Calculated properties

With HISS, we obtain for a Li-on-Mg substitution in MgW2O6 [Pmn21] (substituted fraction x = 1/4) a density of states within about 0.4 eV of the Fermi level of 0.229 states/eV per atom. With MACE-MPA-0 (machine-learned potential), we obtain for mercuric selenide (HgSe) [Cmc21] a shear modulus (Hill average) of 12.58 GPa, a Young's modulus (Hill average) of 34.14 GPa, an elastic constant C11 of 57.70 GPa, an elastic constant C12 of 35.45 GPa, an elastic constant C13 of 26.50 GPa and an elastic constant C33 of 66.17 GPa. As measured, HgSe (F-43m) has a shear modulus of 14.8 GPa (isotropic average of measured elastic constants). Calculations on CaMg2Rh [Cmcm] with HSE06 yield a density of states within about 0.4 eV of the Fermi level of 0.387 states/eV per atom. Calculations on neutral antisite Sn on the Zr sublattice (site 1 of 2) in Zr2TiSn2Se10 [P3m1] (45-atom supercell, referenced to the pure elements) with rVV10 yield a formation energy of 3.56 eV. With MACE-MPA-0 (machine-learned potential), we obtain for Al6N4AsP [Cm] a shear modulus (Hill average) of 59.05 GPa, a Young's modulus (Hill average) of 155.7 GPa, a highest zone-centre vibration of the computed cell of 625.4 cm⁻¹, an energy of mixing from Al3N2P and Al3N2As in the Cmc21 structure of 5.412 meV/atom, a Poisson's ratio (Hill average) of 0.319 and a longitudinal speed of sound in a polycrystal of 8.187 km/s. With GGA-PBEsol, we obtain for Rb2NiBr4Cl2(1 0 1) [I4/mmm] (thickness t = 11.6 Å) a surface energy of 0.09 J/m². With LDA, we obtain for orthorhombic perovskite calcium iridate(0 0 1) (thickness t = 10.5 Å) a work function of 4.54 eV. Calculations on an Ag-on-Al substitution in H-phase Ti2AlN (12.5% Ag-doped) with HISS yield a density of states within about 0.4 eV of the Fermi level of 0.320 states/eV per atom. With SevenNet-0 (machine-learned potential), we obtain for KNa2AsO4 [I-42m] a volume of 15.9 Å³ per atom. With r²SCAN, we obtain for a neutral Y vacancy defect in YCo2Si2 [I4/mmm] (25-site supercell) a density of states within about 0.4 eV of the Fermi level of 0.487 states/eV per atom. With r²SCAN+rVV10, we obtain for InGaAl3As5 [Cm] a computed widest gap near the Fermi level of 1.594 eV and a computed gap between filled and empty levels of 1.594 eV. With HSE12, we obtain for iron monoboride (FeB) [Cmcm] a density of states within about 0.4 eV of the Fermi level of 0.243 states/eV per atom, a spin polarisation near the Fermi level of -20.32 % and a largest spin moment on one atom of 2.753 μB. In experiments on FeB (Pnma), the ordered moment is 1.1 μB (for Fe, 4 K, magnetisation).